DFT results

[r2SCAN+rVV10] C24H10Cr2F4O10P2 (P-1): CBM effective mass = 8.70 m_0
[r2SCAN meta-GGA] CuMo3S4 (P-1): worst-axis ρ0λ = 38.0 ×10⁻¹⁶ Ω m²
[r2SCAN+rVV10] C12H16CdN2O8 (C2/m): mean atoms-in-molecules (AIM) charge on N = -1.34 e, mean atoms-in-molecules (AIM) charge on H = 0.37 e, mean atoms-in-molecules (AIM) charge on Cd = 1.36 e, mean atoms-in-molecules (AIM) charge on C = 0.46 e, mean atoms-in-molecules (AIM) charge on O = -1.27 e
[r2SCAN+rVV10] Sr2ZnAl (R3m): 400–700 nm absorption cross section per volume of a sphere in water in the small-particle limit = 49 μm²/μm³, 700–1350 nm absorption cross section per volume of a sphere in water in the small-particle limit = 8.3 μm²/μm³
[r2SCAN meta-GGA] Hf5FeCo4 (P4/mmm): E_f = -0.36 eV atom⁻¹
[HSE06 hybrid DFT] dicalcium silicate (C2): computed Eg = 5.87 eV
[r2SCAN+rVV10] ZrVS4 (C2/m): reflectance at a wavelength of 450 nm = 31 %, reflectance at a wavelength of 550 nm = 36 %, reflectance at a wavelength of 633 nm = 35 %, reflectance at a wavelength of 650 nm = 35 %
[r2SCAN meta-GGA] BaInGa (P4/nmm): Im ε_inter at ħω = 0.5 eV = 13, Im ε_inter at ħω = 0.75 eV = 18, Im ε_inter at ħω = 1 eV = 14, Im ε_inter at ħω = 1.25 eV = 15, Im ε_inter at ħω = 1.5 eV = 32, Im ε_inter at ħω = 2 eV = 32
[r2SCAN meta-GGA] Nb6VSn (Pm-3): Curie temperature TC = 309 K, TMF = 406 K, Curie–Weiss θ = 406 K, bandwidth of spin-wave excitations = 518 meV
[r2SCAN meta-GGA] Ca2WO5 (C2): Vzz(Ca) = 2.69 ×10²¹ V/m², EFG asymmetry parameter η at the Ca site = 0.73, abs(CQ) for Ca = 2.66 MHz, highest ν_NQR(Ca) = 0.536 MHz, Vzz(W) = 54.6 ×10²¹ V/m², EFG asymmetry parameter η at the W site = 0.38
[r2SCAN meta-GGA] CrPd5Se (P4/mmm): single-crystal elastic constant C11 = 192 GPa, single-crystal elastic constant C12 = 128 GPa, single-crystal elastic constant C13 = 126 GPa, single-crystal elastic constant C33 = 184 GPa, single-crystal elastic constant C44 = 58.1 GPa, single-crystal elastic constant C66 = 63.5 GPa
[r2SCAN meta-GGA] Sr4Zr3TiO12 (P-1): single-crystal elastic constant C44 = 95.5 GPa, single-crystal elastic constant C55 = 93.5 GPa, single-crystal elastic constant C66 = 88.6 GPa, single-crystal elastic constant C14 = 0.1 GPa, single-crystal elastic constant C15 = 1.3 GPa, single-crystal elastic constant C16 = 0.7 GPa
[r2SCAN meta-GGA] RbRhNp2S4 (Cmcm): net spin moment = 0.85 Bohr magnetons per atom
[r2SCAN meta-GGA] CeRuAsH (P4/nmm): net spin moment = 0.00 Bohr magnetons per atom
[r2SCAN+U] NaVSi2O6 pyroxene: bulk modulus B = 126 GPa [experimental value: bulk modulus = 114.7 GPa (single crystal, single-crystal XRD in diamond-anvil cell to 11 GPa)]
[r2SCAN meta-GGA] Hf2CrSi2 (P4/mbm): log-log slope of magnetic moment versus volume = 1.63, hydrostatic bulk modulus = 146 GPa